C₄H₆N₆S₃ (C2/c, monoclinic) | r2SCAN+D3(BJ) (remark: doubtful) | lattice parameter c 7.881 Å
La4Ti3O12 (R-3), -2% biaxial strain in the (11-20) plane | r2SCAN | lattice parameter c 25.68 Å | density ρ 6.484 g/cm3 | avg. NN distance rNN 2.012 Å | min. O–1NN distance 1.853 Å | longest center-to-vertex distance in the O coordination polyhedron 2.108 Å | perpendicular strain ε⊥ along the (112̄0) normal 1.444 % [experimental value: unstrained La4Ti3O12 (R-3): a = 5.561, c = 26.24 Å (neutron powder diffraction refinement)]
Ni2AuSn4 (R-3m), +1.2% biaxial strain in the (11-20) plane | r2SCAN | lattice parameter c 26.93 Å | density ρ 9.359 g/cm3 | avg. NN distance rNN 2.646 Å | min. Au–1NN distance 2.679 Å | longest center-to-vertex distance in the Au coordination polyhedron 2.886 Å | perpendicular strain ε⊥ along the (112̄0) normal -1.041 %
Pd₂Co₃Pt₂Ni (I4̄m2, tetragonal), biaxial ε∥ = -0.75%, (100) plane | r2SCAN | lattice parameter c 14.47 Å | density ρ 13.21 g/cm3 | avg. NN distance rNN 2.615 Å | min. Ni–1NN distance 2.613 Å | longest center-to-vertex distance in the Ni coordination polyhedron 2.699 Å | perpendicular strain ε⊥ along the (100) normal 1.148 %
ψ-Au₃In₂, biaxial ε∥ = -0.8%, (101̄0) plane | r2SCAN | lattice parameter c 5.692 Å | density ρ 12.85 g/cm3 | avg. NN distance rNN 2.789 Å | min. Au–1NN distance 2.769 Å | longest center-to-vertex distance in the Au coordination polyhedron 2.926 Å | perpendicular strain ε⊥ along the (101̄0) normal 1.582 % [experimental value: unstrained Au3In2 (P-3m1): a = 4.537, c = 5.659 Å (X-ray diffraction)]
akimotoite (magnesium metasilicate), uniaxial [11̄00] strain of -4.5% | HSE06 | lattice parameter c 13.66 Å | density ρ 3.909 g/cm3 | avg. NN distance rNN 1.789 Å | min. Mg–1NN distance 1.960 Å | longest center-to-vertex distance in the Mg coordination polyhedron 2.205 Å | mean transverse strain ε_trans 1.158 % [experimental value: unstrained MgSiO3 (R-3): a = 4.729, c = 13.559 Å (diffraction); unstrained MgSiO3 (ilmenite, R-3): density 3.8 g/cm³ (298 K)]
AsOF (Pnma, orthorhombic) | rev-vdW-DF2 (remark: doubtful) | lattice parameter c 5.193 Å
W₅Al₂C₃ (R3̄m, rhombohedral), biaxial ε∥ = -3%, (112̄0) plane | r2SCAN | lattice parameter c 46.96 Å | density ρ 13.52 g/cm3 | avg. NN distance rNN 2.207 Å | min. C–1NN distance 2.064 Å | longest center-to-vertex distance in the C coordination polyhedron 2.187 Å | perpendicular strain ε⊥ along the (112̄0) normal 3.122 %